GGA-PBEsol gives CdZn4S3Te2 (R3m) a volume of 23.7 Å³/atom.
HSE gives ZrTiW (Imma) a density of states within about 0.2 eV of the Fermi level of 1.083 states/eV per atom.
TPSS predicts that ZrTiSnSe6 (P3m1) (remark: doubtful: it includes the strain energy of another functional's geometry) has a formation energy of -0.96 eV/atom.
GGA-PBEsol predicts that Pb6HgTe7 (I4/mmm) has a volume of 32.6 Å³/atom.
HSE06+D3(BJ) gives VMoSSe3 (P3m1) (on the lattice of TaMoSSe3) a net magnetic moment of 0.17 μB/atom.
PBEsol+SOC predicts that CoMnO3 (R3) has a largest spin moment on one atom of 2.190 μB and a largest orbital moment on one atom, in size of 0.007 μB.
RS-DDH gives pyrite-type MgO2 (-1.5% isotropic strain within the (001) plane) a computed band gap of 8.22 eV. Experiment gives MgO2 (Pa-3) an optical gap of 4.41 eV (nanostructure, UV-Vis absorption).
DFT-LDA predicts that MoCuNi2 (I-4m2) has a density of states within about 0.2 eV of the Fermi level of 1.054 states/eV per atom and a mean Fermi velocity of 2.174 10⁵ m/s.
SevenNet-l3i5 (machine-learned potential) gives ScAgCd2 (Fm-3m) ((111) biaxial strain, ε∥ = +1.6%, ε⊥ = 0) (remark: without LO-TO splitting) a highest zone-center phonon frequency of 154 cm-1.
r²SCAN predicts that ordered Sr0.5Ca0.5S2 (P2/c) has a formation energy of -1.58 eV/atom.
r²SCAN gives Au2ZnGeTe2Se2 (P1) (remark: doubtful) a mean electron effective mass of 0.81 m_e.
r²SCAN-L predicts that Ti3Cu2Pd (P4/mmm) (on the lattice of Ti3Ir2Pd) has a computed band gap of 0.00 eV.
AM05 gives Cd4SrO5 (I4/m) a volume of 13.8 Å³/atom.
HSE06+D3(BJ) predicts that hexagonal GaS (starting from the P63/mmc structure) has a computed smallest direct gap of 2.779 eV. Measurements on GaS (P63/mmc) find a smallest direct gap of 2.83 eV (single crystal, 298 K, E0 reflection peak at zone centre, possibly excitonic, same for both polarizations).
MACE-MPA-0 (machine-learned potential) predicts that ordered SrNiSi2.5Ge0.5 (Amm2) (at 6 GPa) has a lowest optical phonon at the zone centre (negative if imaginary) of 106.7 cm⁻¹.
HSE gives V2H (C2/m) a formation energy of -0.24 eV/atom.